Calculated properties

- SnZn₃O₄ in P3m1: PBEsol ρ 5.995 g/cm3, average distance from each atom to its closest neighbor 2.026 angstrom, unit-cell parameter a 3.257 angstrom, lattice parameter c 22.85 angstrom, average Sn-site bond length (4 nearest neighbors) 2.296 angstrom
- rock-salt WN: r2SCAN ρ 16.05 g/cm3, average distance from each atom to its closest neighbor 2.171 angstrom, unit-cell parameter a 4.343 angstrom, closest interatomic contact involving tungsten 2.171 angstrom [experimental value: a = 4.12 Å (cubic, powder X-ray diffraction); WN (hexagonal, P-6m2): density = 15940 kg/m³]
- tetragonal KNbO₃: PBEsol ρ 4.670 g/cm3, average distance from each atom to its closest neighbor 2.097 angstrom, unit-cell parameter a 3.970 angstrom, lattice parameter c 4.061 angstrom, closest interatomic contact involving niobium 1.864 angstrom [experimental value: a = 3.997, c = 4.063 Å (tetragonal); KNbO3 (orthorhombic, Amm2): density = 4.617 g/cm³]
- InBiS in P3m1: PBEsol ρ 8.014 g/cm3, average distance from each atom to its closest neighbor 2.861 angstrom, unit-cell parameter a 3.651 angstrom, lattice parameter c 25.56 angstrom, average S-site bond length (6 nearest neighbors) 2.872 angstrom
- HoAuSn in F-43m, +1% biaxial strain in the (001) plane: PBEsol ρ 10.64 g/cm3, average distance from each atom to its closest neighbor 2.899 angstrom, smallest first-neighbour distance of tin 2.899 angstrom, longest Sn–X distance (X = first-shell neighbor) 2.899 angstrom, lattice strain Δd/d_0 of the (001) planes -0.901 %
- Hf₃GeO₈ in P-4m2: PBEsol ρ 9.577 g/cm3, unit-cell parameter a 3.496 angstrom, lattice parameter c 10.44 angstrom, average Ge-site bond length (4 nearest neighbors) 1.961 angstrom
- GaIn₃O₆ in R3: PBE ρ 6.827 g/cm3, average distance from each atom to its closest neighbor 2.077 angstrom, unit-cell parameter a 5.455 angstrom, lattice parameter c 14.45 angstrom, average In-site bond length (6 nearest neighbors) 2.219 angstrom
- zinc-blende ZnTe: PBEsol ρ 5.729 g/cm3, average distance from each atom to its closest neighbor 2.629 angstrom, unit-cell parameter a 6.071 angstrom, average Te-site bond length (4 nearest neighbors) 2.629 angstrom [experimental value: density = 5.636 g/cm³ (zincblende), a = 6.101 Å (powder, X-ray diffraction)]
- AgAu₂Sn in Pmm2: PBEsol ρ 13.96 g/cm3, average distance from each atom to its closest neighbor 2.910 angstrom, unit-cell parameter a 4.873 angstrom, unit cell dimension b 5.848 angstrom, lattice parameter c 5.178 angstrom, average Au-site bond length (12 nearest neighbors) 2.966 angstrom
- Mg2TiSiO6 in R3: PBEsol ρ 3.857 g/cm3, average distance from each atom to its closest neighbor 1.857 angstrom, unit-cell parameter a 4.922 angstrom, lattice parameter c 13.58 angstrom, average Si-site bond length (6 nearest neighbors) 1.811 angstrom
- A15 Nb₃Al: PBEsol ρ 7.478 g/cm3, average distance from each atom to its closest neighbor 2.646 angstrom, unit-cell parameter a 5.140 angstrom, average Al-site bond length (12 nearest neighbors) 2.873 angstrom [experimental value: density = 7.2 g/cm³, a = 5.184 Å (Cr3Si type)]
- Pb₇Si in P3m1: r2SCAN ρ 7.913 g/cm3, average distance from each atom to its closest neighbor 2.891 angstrom, unit-cell parameter a 4.767 angstrom, lattice parameter c 15.76 angstrom, average Pb-site bond length (4 nearest neighbors) 2.954 angstrom
- MnSnNBi in P3m1: PBEsol (remark: not the ground state) ρ 7.764 g/cm3, average distance from each atom to its closest neighbor 2.216 angstrom, unit-cell parameter a 3.347 angstrom, lattice parameter c 8.741 angstrom, average Bi-site bond length (3 nearest neighbors) 2.922 angstrom
- Pd4GeSi in C2/m: PBEsol ρ 9.331 g/cm3, average distance from each atom to its closest neighbor 2.446 angstrom, unit-cell parameter a 6.922 angstrom, unit cell dimension b 4.090 angstrom, lattice parameter c 6.949 angstrom, β (conventional cell) 107.8 °
- rock-salt InAs, uniaxial [110] strain of -1.6%: PBEsol ρ 7.009 g/cm3, average distance from each atom to its closest neighbor 2.819 angstrom, smallest first-neighbour distance of indium 2.819 angstrom, longest In–X distance (X = first-shell neighbor) 2.829 angstrom, mean transverse normal strain 0.536 % [experimental value: unstrained InAs (zincblende, F-43m): density = 5.67 g/cm³ (300 K)]
- BaCaTi₂O₆ in Fm-3m, biaxially strained by +1.2% in the (001) plane: PBEsol ρ 5.006 g/cm3, average distance from each atom to its closest neighbor 2.127 angstrom, smallest first-neighbour distance of barium 2.778 angstrom, longest Ba–X distance (X = first-shell neighbor) 2.805 angstrom, lattice strain Δd/d_0 of the (001) planes -0.739 %
- Re2SeTe3 in P3m1: rev-vdW-DF2 ρ 9.446 g/cm3, average distance from each atom to its closest neighbor 2.648 angstrom, unit-cell parameter a 3.585 angstrom, lattice parameter c 13.18 angstrom, average Re-site bond length (6 nearest neighbors) 2.662 angstrom
- V₄WCN₄ in P3m1: PBEsol ρ 8.494 g/cm3, average distance from each atom to its closest neighbor 2.069 angstrom, unit-cell parameter a 2.772 angstrom, lattice parameter c 13.38 angstrom, average V-site bond length (6 nearest neighbors) 2.080 angstrom
- Mg₃Se₂Te in P3m1: r2SCAN ρ 3.463 g/cm3, average distance from each atom to its closest neighbor 2.608 angstrom, unit-cell parameter a 4.323 angstrom, lattice parameter c 10.62 angstrom, average Mg-site bond length (4 nearest neighbors) 2.653 angstrom
- HfPdSi₂ in Pmma: PBE ρ 8.674 g/cm3, average distance from each atom to its closest neighbor 2.574 angstrom, unit-cell parameter a 7.402 angstrom, unit cell dimension b 3.677 angstrom, lattice parameter c 4.798 angstrom, average Pd-site bond length (6 nearest neighbors) 2.575 angstrom
- fluorite-type GeO₂: LDA ρ 6.543 g/cm3, average distance from each atom to its closest neighbor 2.051 angstrom, unit-cell parameter a 4.736 angstrom, closest interatomic contact involving germanium 2.051 angstrom [experimental value: GeO2 (amorphous): density = 3600 kg/m³]
- KTiOSe in Pmm2: PBE ρ 3.105 g/cm3, average distance from each atom to its closest neighbor 2.275 angstrom, unit-cell parameter a 3.564 angstrom, unit cell dimension b 4.304 angstrom, lattice parameter c 6.343 angstrom, average K-site bond length (2 nearest neighbors) 2.721 angstrom
- HgIn₂S₄ in Fd-3m: PBEsol ρ 5.755 g/cm3, average distance from each atom to its closest neighbor 2.565 angstrom, unit-cell parameter a 10.88 angstrom, average In-site bond length (6 nearest neighbors) 2.617 angstrom [experimental value: density = 5.815 g/cm³ (spinel, calculated from lattice parameter, X-ray density), a = 10.812 Å (spinel)]
- Pb₃SnNb₂O₉ in P-3m1: PBEsol ρ 7.854 g/cm3, average distance from each atom to its closest neighbor 2.102 angstrom, unit-cell parameter a 5.759 angstrom, lattice parameter c 7.878 angstrom, d_avg (Pb site to first-shell neighbours) 2.794 angstrom